DFT results

| Crystal | Space group | Case | measured | Theory | Remark | Result |
|---|---|---|---|---|---|---|
| Zn2Ge2AsP3 | C2 | at 4.5 GPa | - | PBE | - | calculated smallest direct gap 1.223 eV |
| tungsten molybdenum nitride W4MoN5 | Cm, no. 8 | uniaxial strain ∥ [100]: +1% | - | PBE | - | calculated band gap 0.00 eV |
| Zn3SiO5 | R3m | - | - | PBE+D3(BJ) | doubtful: it includes the strain energy of another functional's geometry | formation energy -1.68 eV/atom |
| hafnium tin sulfide HfSnS4 | P-3m1, no. 164 | under biaxial strain of +2.4% in the (0001) plane, other dimensions fixed | - | vdW-DF-cx | - | energy relative to the unstrained cell 12.62 meV/atom; mean in-plane stress, positive in tension 3.594 GPa |
| gallium aluminum arsenide Ga2AlAs3 | Cm, no. 8 | ordering with Cm symmetry, 50% of pairs unlike | - | PBEsol | - | electron effective mass 0.05 m_e |
| cubic perovskite AlLaO3 | - | biaxial ε_∥ = -0.5%, (001) plane | - | LAK | - | electron effective mass 0.55 m_e |
| Mg2Pb | Fm-3m | at 1.5 GPa | Mg2Pb (Fm-3m) at ambient pressure: melting point = 823 K (by thermal analysis) | r2SCAN | - | melting point 854.9 K |
| tantalum vanadium nitride Ta2VN3 | P-6, no. 174 | - | - | LDA | - | shear modulus (Hill average) 185.1 GPa; Young's modulus (Hill average) 466.2 GPa; elastic constant C11 548.1 GPa; elastic constant C12 240.6 GPa; elastic constant C13 157.1 GPa; elastic constant C33 703.3 GPa |
| molybdenum sulfide MoS2 | - | sheet | - | PBEsol | - | mean in-plane Young's modulus of the sheet 134.4 N/m |
| A15 GaV3 | - | uniaxial strain ∥ [001]: +0.75% | - | PBE | - | magnetic moment 0.15 μB/atom |
| intermetallic YGa3 | Pm-3m, no. 221 | - | - | r2SCAN | - | Poisson's ratio (Hill average) 0.256; longitudinal speed of sound in a polycrystal 4.524 km/s; transverse speed of sound in a polycrystal 2.591 km/s; elastic Debye temperature 320.8 K |
| intermetallic AgAl | R-3m, no. 166 | uniaxial strain ∥ [1-100]: -1% | - | MACE-MPA-0 (machine-learned potential) | - | volume 16.8 Å³/atom |
| FeS | - | sheet | - | PBEsol | - | density of states within about 0.2 eV of the Fermi level 0.495 states/eV per atom |
| Ca3In | Fm-3m | -0.75% biaxial strain in the (111) plane | - | r2SCAN | - | volume 32.1 Å³/atom |
| intermetallic Mn3Fe2Ni5 | P4/mmm, no. 123 | - | - | PET-OMat-S (machine-learned potential) | - | volume 12.0 Å³/atom |
| Li4SrN2 | I41/amd | -0.5% biaxial strain in the (001) plane | - | PBEsol+D3(BJ) | - | hole mass (harmonic mean over directions) 4.059 m_e |